Compound	Space group	System	experiment	Method	Remark	Result
orthorhombic ordered Hg<sub>0.25</sub>Zn<sub>0.75</sub>Te	Pmn2<sub>1</sub>, #31	Ga<sub>Hg</sub>, substitution level 1/4	-	DFT-HSE06	-	theoretical widest gap near the Fermi level 1.230 eV; theoretical gap between filled and empty levels 0.000 eV
hexagonal Li<sub>2</sub>ZnSi	P6<sub>3</sub>/mmc, #194	-	a = 4.246, c = 8.224 Å (X-ray diffraction)	DFT-r2SCAN	-	lattice constant a 4.186 Å; lattice constant c 8.229 Å; density 2.854 g/cm³; mean distance to the nearest neighbour 2.573 Å; shortest distance between two atoms 2.417 Å
tetragonal GdNi<sub>2</sub>O<sub>4</sub>	I4<sub>1</sub>/a, #88	Co<sub>Ni</sub>, substitution level 1/8	-	DFT-r2SCAN	-	density of states within about 0.4 eV of the Fermi level 0.309 states/eV per atom; spin polarisation near the Fermi level -59.88 %; net spin moment of the cell 33 μB; largest spin moment on one atom 6.751 μB
monoclinic SiS<sub>2</sub>	P2<sub>1</sub>/c, #14	-	-	r2SCAN+D3(BJ)	-	lattice constant a 6.192 Å; lattice constant b 7.801 Å; lattice constant c 5.841 Å
Cu$_{2}$GeS$_{2}$Te$_{2}$Zn	Fmm2	V$_{\mathrm{Ge}}^{0}$, periodic cell with 32 atoms	-	DFT-PBEsol	-	density of states within about 0.4 eV of the Fermi level 0.360 states/eV per atom
Ga5N2P3	Imm2	(100) surface, 7.1 Å film	-	DFT-r2SCAN	-	electron affinity 3.8 eV
Ti12SnPb3	Imm2	-	-	PET-MAD-S 1.6 (machine-learned potential)	-	shear modulus (Hill average) 27.57 GPa; Young's modulus (Hill average) 75.61 GPa; highest zone-centre vibration of the computed cell 263.0 cm⁻¹; energy of mixing from Ti3Sn and Ti3Pb in the Cmcm structure 4.143 meV/atom; Poisson's ratio (Hill average) 0.371; longitudinal speed of sound in a polycrystal 4.274 km/s
orthorhombic In<sub>2</sub>TiO<sub>3</sub>	Pnma, #62	-	-	DFT-PBEsol	-	volume 17 Å³/atom
SrGeBr4	C2	Ga substituting for Ge, 1 in 6	-	DFT-HSE06	-	theoretical widest gap near the Fermi level 1.465 eV; theoretical gap between filled and empty levels 1.375 eV; net spin moment of the cell 1 μB; largest spin moment on one atom 0.349 μB
orthorhombic ordered V<sub>3</sub>W<sub>0.5</sub>Mo<sub>0.5</sub>	Amm2, #38	Ta<sub>Mo</sub>, substitution level 1/4	-	r2SCAN+rVV10	doubtful: it includes the strain energy of another functional's geometry	substitution energy 0.5 eV
Cu2ZnSnS3Se	P1	O substituting for S (site 2 of 3), 1 in 12	-	DFT-HSE06	-	theoretical widest gap near the Fermi level 0.982 eV; theoretical gap between filled and empty levels 0.982 eV
orthorhombic Sr<sub>3</sub>Ga<sub>4</sub>	Immm, #71	(010) face, 4.7 Å thick layer	-	DFT-r2SCAN	doubtful: the average over energy may be far from the value at the Fermi level itself, and can even change the other way	density of states within about 0.2 eV of the Fermi level 0.331 states/eV per atom
cubic Ag<sub>3</sub>AsO<sub>4</sub>	P-43n, #218	Co<sub>As</sub>, substitution level 1/4	-	BEEF-vdW	doubtful: it includes the strain energy of another functional's geometry	substitution energy 3.4 eV
orthorhombic ordered Cd<sub>0.75</sub>Hg<sub>0.25</sub>Se<sub>0.5</sub>Te<sub>0.5</sub>	Amm2, #38	neutral Se<sub>Hg</sub>, 32-atom simulation cell, with respect to the elemental phases	-	DFT-HSE06	-	defect formation energy 1.9 eV
monoclinic Pd<sub>3</sub>AuSn	C2/c, #15	(001) face, 4.6 Å thick layer	-	vdW-DF-cx	-	work function 5.0 eV
orthorhombic InSn<sub>2</sub>Br<sub>5</sub>	Fmmm, #69	-	-	DFT-r2SCAN	-	theoretical widest gap near the Fermi level 2.514 eV; theoretical gap between filled and empty levels 2.514 eV